DFT results

Task: estimate the HSE06 result for Sr2Cu2O3 (space group C2/m).
Answer: volume per atom 19 Å³ per atom

Q: What does PBEsol give for Ti2C (space group P-62m)?
A: The volume per atom is 11 Å³ per atom.

Q: What does SevenNet-l3i5 (machine-learned potential) give for MnFe5Ni4 (space group P4mm)?
A: The volume per atom is 12 Å³ per atom.

Task: estimate the HISS result for KNi2TeSe (space group Cmcm).
Answer: volume per atom 22 Å³ per atom

Task: estimate the PET-MAD-S 1.6 (machine-learned potential) result for BaCaSnSb2 (space group C2).
Answer: volume per atom 33 Å³ per atom

Q: What does PBEsol give for BaIr2As2 (space group I4/mmm)?
A: The volume per atom is 21 Å³ per atom.

Q: What does SevenNet-l3i5 (machine-learned potential) give for Ru3Co (space group P63/mmc)?
A: The volume per atom is 13 Å³ per atom.

Task: estimate the PBEsol result for PtGeS (space group Pca2_1).
Answer: volume per atom 17 Å³ per atom

Q: What does HSE06 give for tetragonal scheelite BiVO4 (space group I4_1/a)?
A: The volume per atom is 13 Å³ per atom.
When BiVO4 (Pbcn) is measured, the volume is 13.46 Å³/atom (diffraction).

Q: What does PBEsol give for Sr2HfTe4 (space group Pbam)?
A: The volume per atom is 34 Å³ per atom.

Q: What does r²SCAN give for Ag2Al (space group P4/nmm)?
A: The volume per atom is 17 Å³ per atom.

Task: estimate the r²SCAN result for Cu8GaGe2 (space group Immm).
Answer: volume per atom 13 Å³ per atom

Task: estimate the SevenNet-l3i5 (machine-learned potential) result for CsAlBiH (space group P3m1).
Answer: volume per atom 32 Å³ per atom

Q: What does r²SCAN give for Cu5Al4 (space group I4/mmm)?
A: The volume per atom is 13 Å³ per atom.

Q: What does r²SCAN give for La4CoBi2 (space group I4/mmm)?
A: The volume per atom is 32 Å³ per atom.

Task: estimate the MACE-MPA-0 (machine-learned potential) result for Co2Pt6Cu5Ni3 (space group C2).
Answer: volume per atom 13 Å³ per atom

Q: What does LDA give for HfScZnAl3 (space group R3m)?
A: The volume per atom is 16 Å³ per atom.

Task: estimate the PBEsol result for TiPdIn (space group P-62m).
Answer: volume per atom 17 Å³ per atom

Q: What does PBEsol give for Cs3Rb2CuSb2 (space group R-3m)?
A: The volume per atom is 40 Å³ per atom.

Task: estimate the PET-MAD-S 1.6 (machine-learned potential) result for MgGaAlSe2S2 (space group C2).
Answer: volume per atom 24 Å³ per atom

Task: estimate the HSE06 result for ordered Rb2AgP0.5As0.5 (space group Amm2).
Answer: volume per atom 33 Å³ per atom

Task: estimate the PBEsol result for CoAgAl2 (space group I-4m2).
Answer: volume per atom 14 Å³ per atom

Q: What does MACE-MPA-0 (machine-learned potential) give for Sr2CuAgZn (space group Cm)?
A: The volume per atom is 26 Å³ per atom.

Q: What does PBEsol give for CaPd2GeP (space group Fmm2)?
A: The volume per atom is 17 Å³ per atom.

Q: What does PBEsol give for Ge2Sn3C3 (space group Pm)?
A: The volume per atom is 18 Å³ per atom.

Task: estimate the r²SCAN result for TiMoSi4 (space group C2/m).
Answer: volume per atom 14 Å³ per atom

Task: estimate the PET-MAD-S 1.6 (machine-learned potential) result for Sc2Te3 (space group C2/m).
Answer: volume per atom 30 Å³ per atom
In the lab, Sc2Te3 (Fddd) shows a volume of 29.41 Å³/atom (298 K, diffraction).

Q: What does MACE-MPA-0 (machine-learned potential) give for MnB3 (space group C2/m)?
A: The volume per atom is 7 Å³ per atom.

Task: estimate the MS-PBEl result for Hf6Ta2Si2GeC (space group C2).
Answer: volume per atom 17 Å³ per atom

Task: estimate the PBEsol result for Sr3PbO5 (space group P-43m).
Answer: volume per atom 18 Å³ per atom

Q: What does PET-OMat-S (machine-learned potential) give for Mg2AgGaSe4 (space group I-42m)?
A: The volume per atom is 26 Å³ per atom.

Task: estimate the GFN1-xTB (tight binding) result for W3Se5Te (space group Cm) (remark: doubtful: it relaxed to a cell whose proportions differ from the given one's by over 8%).
Answer: volume per atom 19 Å³ per atom